{"compound": "La₂InTe", "space_group": "Cmcm", "method": "the Boltzmann equation for a metal (on r2SCAN's electron-phonon coupling, with PBEsol's spin-orbit correction)", "conduction-electron mean free path at room temperature calculated with r2SCAN plus any correction for spin-orbit interaction [nm]": 5.3, "phonon-limited electrical resistivity at room temperature (r2SCAN, including any spin-orbit correction) [μΩ·cm]": 70.67, "300 K resistivity of 8-nm-wide square nanowires from r2SCAN, corrected for spin-orbit interaction where applicable [μΩ·cm]": 65.8, "τ_Drude (300 K, r2SCAN, SOC-corrected where applicable) [fs]": 12.5, "resistivity anisotropy ρ_max/ρ_min": 2.26, "phonon-limited resistivity along the most conductive direction at room temperature [μΩ·cm]": 45.88}
{"compound": "Zr₃Ga₃C", "space_group": "Fd3̄m", "method": "phonons alone in r2SCAN, at 300 K", "conduction-electron mean free path at room temperature calculated with r2SCAN plus any correction for spin-orbit interaction [nm]": 2.2, "phonon-limited electrical resistivity at room temperature (r2SCAN, including any spin-orbit correction) [μΩ·cm]": 127.78}
{"compound": "BiCuSe", "space_group": "Pmn2₁", "method": "the Boltzmann equation for a metal (on r2SCAN's electron-phonon coupling, with PBEsol's spin-orbit correction)", "conduction-electron mean free path at room temperature calculated with r2SCAN plus any correction for spin-orbit interaction [nm]": 4.0, "phonon-limited electrical resistivity at room temperature (r2SCAN, including any spin-orbit correction) [μΩ·cm]": 72.35, "300 K resistivity of 8-nm-wide square nanowires from r2SCAN, corrected for spin-orbit interaction where applicable [μΩ·cm]": 74.0, "τ_Drude (300 K, r2SCAN, SOC-corrected where applicable) [fs]": 6.1, "resistivity anisotropy ρ_max/ρ_min": 2.41, "phonon-limited resistivity along the most conductive direction at room temperature [μΩ·cm]": 57.86}
{"compound": "BaPtIn₂", "space_group": "Cmcm", "method": "the Boltzmann equation for a metal (on r2SCAN's electron-phonon coupling, with PBEsol's spin-orbit correction)", "conduction-electron mean free path at room temperature calculated with r2SCAN plus any correction for spin-orbit interaction [nm]": 7.5, "phonon-limited electrical resistivity at room temperature (r2SCAN, including any spin-orbit correction) [μΩ·cm]": 33.43, "300 K resistivity of 8-nm-wide square nanowires from r2SCAN, corrected for spin-orbit interaction where applicable [μΩ·cm]": 52.5, "electron mean free time in the Drude model at room temperature [fs]": 11.5, "maximum-to-minimum directional resistivity ratio from r2SCAN with any spin-orbit coupling correction": 1.39, "phonon-limited resistivity at room temperature along the most conductive direction (r2SCAN, with any spin-orbit correction) [μΩ·cm]": 29.12}
{"compound": "Th₂Ga₄Al₃", "space_group": "Cmce", "method": "the Boltzmann equation for a metal (on r2SCAN's electron-phonon coupling, with PBEsol's spin-orbit correction)", "conduction-electron mean free path at room temperature calculated with r2SCAN plus any correction for spin-orbit interaction [nm]": 6.1, "phonon-limited electrical resistivity at room temperature [μΩ·cm]": 33.10, "300 K resistivity of 8-nm-wide square nanowires from r2SCAN, corrected for spin-orbit interaction where applicable [μΩ·cm]": 28.5, "τ_Drude (300 K, r2SCAN, SOC-corrected where applicable) [fs]": 10.6, "maximum-to-minimum directional resistivity ratio from r2SCAN with any spin-orbit coupling correction": 3.46, "phonon-limited resistivity at room temperature along the most conductive direction (r2SCAN, with any spin-orbit correction) [μΩ·cm]": 19.66}
{"compound": "Sc3Ti2N4", "space_group": "C2/m", "method": "phonons alone in r2SCAN, at 300 K", "conduction-electron mean free path at room temperature calculated with r2SCAN plus any correction for spin-orbit interaction [nm]": 6.6, "phonon-limited electrical resistivity at room temperature [μΩ·cm]": 41.96}
{"compound": "AcCdIn", "space_group": "C2/m", "method": "the Boltzmann equation for a metal (on r2SCAN's electron-phonon coupling, with PBEsol's spin-orbit correction)", "conduction-electron mean free path at room temperature calculated with r2SCAN plus any correction for spin-orbit interaction [nm]": 5.9, "phonon-limited electrical resistivity at room temperature (r2SCAN, including any spin-orbit correction) [μΩ·cm]": 64.54, "300 K resistivity of 8-nm-wide square nanowires from r2SCAN, corrected for spin-orbit interaction where applicable [μΩ·cm]": 90.4, "electron mean free time in the Drude model at room temperature [fs]": 10.5, "maximum-to-minimum directional resistivity ratio from r2SCAN with any spin-orbit coupling correction": 1.93, "phonon-limited resistivity at room temperature along the most conductive direction (r2SCAN, with any spin-orbit correction) [μΩ·cm]": 51.03}
{"compound": "Li₃Ir₂In₃", "space_group": "R3m", "method": "the Boltzmann equation for a metal (on r2SCAN's electron-phonon coupling, with PBEsol's spin-orbit correction)", "conduction-electron mean free path at room temperature calculated with r2SCAN plus any correction for spin-orbit interaction [nm]": 10.8, "phonon-limited electrical resistivity at room temperature [μΩ·cm]": 15.91, "300 K resistivity of 8-nm-wide square nanowires from r2SCAN, corrected for spin-orbit interaction where applicable [μΩ·cm]": 26.8, "τ_Drude (300 K, r2SCAN, SOC-corrected where applicable) [fs]": 13.4, "maximum-to-minimum directional resistivity ratio from r2SCAN with any spin-orbit coupling correction": 2.36, "phonon-limited resistivity at room temperature along the most conductive direction (r2SCAN, with any spin-orbit correction) [μΩ·cm]": 12.85}
{"compound": "Ti₄NbN₄", "space_group": "I4/m", "method": "phonons alone in r2SCAN, at 300 K", "conduction-electron mean free path at room temperature calculated with r2SCAN plus any correction for spin-orbit interaction [nm]": 4.1, "phonon-limited electrical resistivity at room temperature [μΩ·cm]": 38.74}
{"compound": "Li₅Ni₃N₃", "space_group": "P6̄2m", "method": "phonons alone in r2SCAN, at 300 K", "conduction-electron mean free path at room temperature calculated with r2SCAN plus any correction for spin-orbit interaction [nm]": 42.3, "phonon-limited electrical resistivity at room temperature [μΩ·cm]": 2.77}
{"compound": "VIr₅", "space_group": "Cmmm", "method": "the Boltzmann equation for a metal (on r2SCAN's electron-phonon coupling, with PBEsol's spin-orbit correction)", "conduction-electron mean free path at room temperature calculated with r2SCAN plus any correction for spin-orbit interaction [nm]": 7.0, "phonon-limited electrical resistivity at room temperature (r2SCAN, including any spin-orbit correction) [μΩ·cm]": 16.41, "300 K resistivity of 8-nm-wide square nanowires from r2SCAN, corrected for spin-orbit interaction where applicable [μΩ·cm]": 22.3, "τ_Drude (300 K, r2SCAN, SOC-corrected where applicable) [fs]": 11.4, "resistivity anisotropy ρ_max/ρ_min": 2.62, "phonon-limited resistivity along the most conductive direction at room temperature [μΩ·cm]": 12.07}
{"compound": "TiGeSi", "space_group": "Cmcm", "method": "phonons alone in r2SCAN, at 300 K", "conduction-electron mean free path at room temperature calculated with r2SCAN plus any correction for spin-orbit interaction [nm]": 13.1, "phonon-limited electrical resistivity at room temperature [μΩ·cm]": 20.87}
{"compound": "Nd₃AlGe₃", "space_group": "Imm2", "method": "phonons alone in r2SCAN, at 300 K", "conduction-electron mean free path at room temperature calculated with r2SCAN plus any correction for spin-orbit interaction [nm]": 5.5, "phonon-limited electrical resistivity at room temperature (r2SCAN, including any spin-orbit correction) [μΩ·cm]": 58.27}
{"compound": "CaNiGe₂", "space_group": "Cmcm", "method": "phonons alone in r2SCAN, at 300 K", "conduction-electron mean free path at room temperature calculated with r2SCAN plus any correction for spin-orbit interaction [nm]": 6.4, "phonon-limited electrical resistivity at room temperature [μΩ·cm]": 21.91}
{"compound": "Y6P5", "space_group": "C2/m", "method": "phonons alone in r2SCAN, at 300 K", "conduction-electron mean free path at room temperature calculated with r2SCAN plus any correction for spin-orbit interaction [nm]": 17.3, "phonon-limited electrical resistivity at room temperature [μΩ·cm]": 23.37}
{"compound": "Zr4N", "space_group": "Cmce", "method": "phonons alone in r2SCAN, at 300 K", "conduction-electron mean free path at room temperature calculated with r2SCAN plus any correction for spin-orbit interaction [nm]": 5.8, "phonon-limited electrical resistivity at room temperature [μΩ·cm]": 52.21}
{"compound": "Ca₃MgO", "space_group": "Pm3̄m", "method": "phonons alone in r2SCAN, at 300 K", "conduction-electron mean free path at room temperature calculated with r2SCAN plus any correction for spin-orbit interaction [nm]": 11.2, "phonon-limited electrical resistivity at room temperature (r2SCAN, including any spin-orbit correction) [μΩ·cm]": 16.45}
{"compound": "La3ZnO", "space_group": "Imma", "method": "phonons alone in r2SCAN, at 300 K", "conduction-electron mean free path at room temperature calculated with r2SCAN plus any correction for spin-orbit interaction [nm]": 2.6, "phonon-limited electrical resistivity at room temperature [μΩ·cm]": 96.77}
{"compound": "Ni₅BeB₂", "space_group": "I4/mcm", "method": "phonons alone in r2SCAN, at 300 K", "conduction-electron mean free path at room temperature calculated with r2SCAN plus any correction for spin-orbit interaction [nm]": 5.7, "phonon-limited electrical resistivity at room temperature (r2SCAN, including any spin-orbit correction) [μΩ·cm]": 25.97}
{"compound": "Nb₁₃In₃", "space_group": "Amm2", "method": "phonons alone in r2SCAN, at 300 K", "conduction-electron mean free path at room temperature calculated with r2SCAN plus any correction for spin-orbit interaction [nm]": 1.9, "phonon-limited electrical resistivity at room temperature [μΩ·cm]": 86.05}
{"compound": "CdIn₅O₈", "space_group": "F4̄3m", "method": "phonons alone in r2SCAN, at 300 K", "conduction-electron mean free path at room temperature calculated with r2SCAN plus any correction for spin-orbit interaction [nm]": 10.0, "phonon-limited electrical resistivity at room temperature [μΩ·cm]": 47.47}
{"compound": "D024 HfPd₃", "method": "the Boltzmann equation for a metal (on r2SCAN's electron-phonon coupling, with PBEsol's spin-orbit correction)", "conduction-electron mean free path at room temperature calculated with r2SCAN plus any correction for spin-orbit interaction [nm]": 38.1, "phonon-limited electrical resistivity at room temperature (r2SCAN, including any spin-orbit correction) [μΩ·cm]": 13.22, "300 K resistivity of 8-nm-wide square nanowires from r2SCAN, corrected for spin-orbit interaction where applicable [μΩ·cm]": 50.3, "τ_Drude (300 K, r2SCAN, SOC-corrected where applicable) [fs]": 48.7, "resistivity anisotropy ρ_max/ρ_min": 1.26, "phonon-limited resistivity along the most conductive direction at room temperature [μΩ·cm]": 11.40}
{"compound": "Sc₃Sb₂Se", "space_group": "Immm", "method": "the Boltzmann equation for a metal (on r2SCAN's electron-phonon coupling, with PBEsol's spin-orbit correction)", "conduction-electron mean free path at room temperature calculated with r2SCAN plus any correction for spin-orbit interaction [nm]": 8.9, "phonon-limited electrical resistivity at room temperature (r2SCAN, including any spin-orbit correction) [μΩ·cm]": 24.61, "300 K resistivity of 8-nm-wide square nanowires from r2SCAN, corrected for spin-orbit interaction where applicable [μΩ·cm]": 38.9, "electron mean free time in the Drude model at room temperature [fs]": 14.5, "maximum-to-minimum directional resistivity ratio from r2SCAN with any spin-orbit coupling correction": 1.08, "phonon-limited resistivity at room temperature along the most conductive direction (r2SCAN, with any spin-orbit correction) [μΩ·cm]": 23.60}
{"compound": "ZrCuGe₂", "space_group": "P4/nmm", "method": "phonons alone in r2SCAN, at 300 K", "conduction-electron mean free path at room temperature calculated with r2SCAN plus any correction for spin-orbit interaction [nm]": 6.7, "phonon-limited electrical resistivity at room temperature (r2SCAN, including any spin-orbit correction) [μΩ·cm]": 23.84}
{"compound": "HfZr₂N", "space_group": "Cmc2₁", "method": "the Boltzmann equation for a metal (on r2SCAN's electron-phonon coupling, with PBEsol's spin-orbit correction)", "conduction-electron mean free path at room temperature calculated with r2SCAN plus any correction for spin-orbit interaction [nm]": 3.9, "phonon-limited electrical resistivity at room temperature (r2SCAN, including any spin-orbit correction) [μΩ·cm]": 64.90, "300 K resistivity of 8-nm-wide square nanowires from r2SCAN, corrected for spin-orbit interaction where applicable [μΩ·cm]": 49.6, "electron mean free time in the Drude model at room temperature [fs]": 12.4, "maximum-to-minimum directional resistivity ratio from r2SCAN with any spin-orbit coupling correction": 3.72, "phonon-limited resistivity at room temperature along the most conductive direction (r2SCAN, with any spin-orbit correction) [μΩ·cm]": 39.10}
{"compound": "Sc3AlN", "space_group": "Pm-3m", "experimental value": "Sc3AlN (Pm-3m): resistivity = 41.2 μΩ cm (single crystal, film, 295 K)", "method": "phonons alone in r2SCAN, at 300 K", "conduction-electron mean free path at room temperature calculated with r2SCAN plus any correction for spin-orbit interaction [nm]": 8.8, "phonon-limited electrical resistivity at room temperature [μΩ·cm]": 22.53}
{"compound": "Ti₃TaC₄", "space_group": "Pm3̄m", "method": "the Boltzmann equation for a metal (on r2SCAN's electron-phonon coupling, with PBEsol's spin-orbit correction)", "conduction-electron mean free path at room temperature calculated with r2SCAN plus any correction for spin-orbit interaction [nm]": 9.3, "phonon-limited electrical resistivity at room temperature (r2SCAN, including any spin-orbit correction) [μΩ·cm]": 14.86, "300 K resistivity of 8-nm-wide square nanowires from r2SCAN, corrected for spin-orbit interaction where applicable [μΩ·cm]": 21.7, "electron mean free time in the Drude model at room temperature [fs]": 12.2, "maximum-to-minimum directional resistivity ratio from r2SCAN with any spin-orbit coupling correction": 1.00, "phonon-limited resistivity at room temperature along the most conductive direction (r2SCAN, with any spin-orbit correction) [μΩ·cm]": 14.86}
{"compound": "Sc₆GeS₃", "space_group": "P2₁/m", "method": "phonons alone in r2SCAN, at 300 K", "conduction-electron mean free path at room temperature calculated with r2SCAN plus any correction for spin-orbit interaction [nm]": 2.3, "phonon-limited electrical resistivity at room temperature [μΩ·cm]": 143.85}
{"compound": "La₃As₂Se", "space_group": "Immm", "method": "phonons alone in r2SCAN, at 300 K", "conduction-electron mean free path at room temperature calculated with r2SCAN plus any correction for spin-orbit interaction [nm]": 11.8, "phonon-limited electrical resistivity at room temperature (r2SCAN, including any spin-orbit correction) [μΩ·cm]": 21.76}
{"compound": "YRh₃In₂", "space_group": "P3̄m1", "method": "phonons alone in r2SCAN, at 300 K", "conduction-electron mean free path at room temperature calculated with r2SCAN plus any correction for spin-orbit interaction [nm]": 18.3, "phonon-limited electrical resistivity at room temperature [μΩ·cm]": 17.66}
{"compound": "YPd₂Au₄", "space_group": "I4/mmm", "method": "the Boltzmann equation for a metal (on r2SCAN's electron-phonon coupling, with PBEsol's spin-orbit correction)", "conduction-electron mean free path at room temperature calculated with r2SCAN plus any correction for spin-orbit interaction [nm]": 8.1, "phonon-limited electrical resistivity at room temperature (r2SCAN, including any spin-orbit correction) [μΩ·cm]": 23.12, "300 K resistivity of 8-nm-wide square nanowires from r2SCAN, corrected for spin-orbit interaction where applicable [μΩ·cm]": 36.8, "electron mean free time in the Drude model at room temperature [fs]": 11.4, "maximum-to-minimum directional resistivity ratio from r2SCAN with any spin-orbit coupling correction": 2.21, "phonon-limited resistivity at room temperature along the most conductive direction (r2SCAN, with any spin-orbit correction) [μΩ·cm]": 18.89}
{"compound": "LaIn₄", "space_group": "Imma", "method": "phonons alone in r2SCAN, at 300 K", "conduction-electron mean free path at room temperature calculated with r2SCAN plus any correction for spin-orbit interaction [nm]": 5.7, "phonon-limited electrical resistivity at room temperature (r2SCAN, including any spin-orbit correction) [μΩ·cm]": 38.39}